| formula | space group | system | method | remark | result | measured |
|---|---|---|---|---|---|---|
| Ta2W4Nb | R-3m | - | PBEsol | - | B0 267 GPa | - |
| Cu2InGaSe2Te2 | C2 | +3% biaxial strain in the (001) plane | PET-OMAD-S (machine-learned potential) | without LO-TO splitting | highest Γ-point phonon frequency 197 cm⁻¹ | - |
| In5Sb3Te3 | Pmm2 | - | PET-OMat-S (machine-learned potential) | - | volume per atom 38.1 Å³/atom | - |
| La2Mn2O3S2 | I4/mmm | - | r²SCAN | not the ground state | formation energy -2.56 eV atom⁻¹ | - |
| Au2AgIn2Sn | P-4m2 | biaxial ε∥ = -2.25%, (001) plane | HSE06 | - | calculated band gap 0.00 eV | - |
| moganite (silicon(IV) oxide) | - | biaxial ε∥ = +3%, (100) plane | PBEsol | - | volume per atom 13.8 Å³/atom | unstrained SiO2 (C2/c): volume = 12.67 Å³/atom (298 K, diffraction) |
| Cu2GeS2Se | Imm2 | - | HISS | without LO-TO splitting | highest Γ-point phonon frequency 434 cm⁻¹ | - |
| Cs3BS2O | Pm | - | HLE16 | doubtful | direction-averaged hole mass mh (harmonic mean) 9.165 m₀ | - |
| Ba2SrCaS4 | Cmmm | - | HSE06 | - | formation energy -2.23 eV atom⁻¹ | - |
| sodium tetrathioarsenate | I-43m | - | HSE06 | - | formation energy -0.84 eV atom⁻¹ | - |
| CsLiZnO2 | I-4m2 | - | r²SCAN+D3(BJ)-ATM | - | highest zone-center phonon frequency of the computed cell 561.4 cm⁻¹ | - |
| MgScPt | Cmcm | biaxial ε∥ = -1.5%, (001) plane | PBEsol | - | density of states N(E) averaged over approximately EF ± 0.2 eV 0.626 states/eV per atom; elastic strain energy 4.787 meV atom⁻¹; avg. in-plane stress (+ = tension) -2.809 GPa | - |
| BaSF | C2/m | - | LDA | - | volume per atom 21.3 Å³/atom | volume = 22.68 Å³/atom (293 K, diffraction) |
| RbNa4AuP2 | R-3m | - | PBEsol | doubtful | total (electronic + ionic) dielectric constant 14.6 | - |
| SnGe6Si | I-4 | biaxial ε∥ = +3%, (001) plane | HSE06 | - | volume per atom 24.7 Å³/atom | - |
| Ti2MnVPt4 | Cmmm | - | HISS | - | volume per atom 15.1 Å³/atom | - |
| GaAlP2 | P-4m2 | -1.5% strain applied along the [100] axis | PBEsol+D3(BJ) | - | volume per atom 19.9 Å³/atom | - |
| Sr2Fe2OS2Cl2 | I4/mmm | -2% strain applied along the [001] axis | r²SCAN | - | density of states N(E) averaged over approximately EF ± 0.2 eV 0.349 states/eV per atom; spin polarization ratio near the Fermi energy -97.34 %; maximum site-projected spin moment 3.505 Bohr magnetons; elastic strain energy 2.145 meV atom⁻¹; axial stress under uniaxial loading (tensile positive) -1.796 GPa | - |
| Al4GeSb2Te | I-42m | - | LDA | doubtful | CBM effective mass 0.22 m₀ | - |
| Ga2Al3P2As3 | R3m | in the unit cell of In2Al3P2As3 | HSE06 | - | calculated minimum vertical band gap 1.619 eV | - |
| Au2ZnSiSe2Te2 | C2 | - | PBEsol | doubtful | direction-averaged hole mass mh (harmonic mean) 0.680 m₀ | - |
| CsRbCa2As2 | P4mm | - | r²SCAN | without LO-TO splitting | highest Γ-point phonon frequency 221 cm⁻¹ | - |
| WAs2 | C2/m | +1% uniaxial strain along [010] | HSE06 | - | lowest zone-center optical phonon frequency (negative if imaginary) 123.3 cm⁻¹ | - |
| BaCa2Pb3S6 | C2/m | - | PBEsol | - | volume per atom 25.7 Å³/atom | - |
| AuLi3 | Pm-3m | - | HSE06 | - | formation energy -0.34 eV atom⁻¹ | - |
| VPd | Pmma | +1.5% uniaxial strain along [100] | r²SCAN | - | lowest zone-center optical phonon frequency (negative if imaginary) 37.24 cm⁻¹ | - |
| Pt3Cd2Cu | P-3m1 | - | MACE-MPA-0 (machine-learned potential) | - | formation energy -0.16 eV atom⁻¹ | - |
| RhSn2 | I4/mcm | - | BEEF-vdW | - | density of states N(E) averaged over approximately EF ± 0.4 eV 0.437 states/eV per atom | - |
| MoNi | P4/mmm | - | PBEsol | - | B0 261 GPa | - |
| 3R-moly disulfide | R3m | - | PBEsol+DMFT | - | calculated band gap 0.93 eV | - |
| Cu2CdSnS2Te2 | Fmm2 | at 2 gigapascals | PBEsol | - | density of states N(E) averaged over approximately EF ± 0.2 eV 0.071 states/eV per atom | - |
| CdZn2S3 | Cc | - | r²SCAN+D3(BJ)-ATM | - | calculated band gap 2.19 eV | - |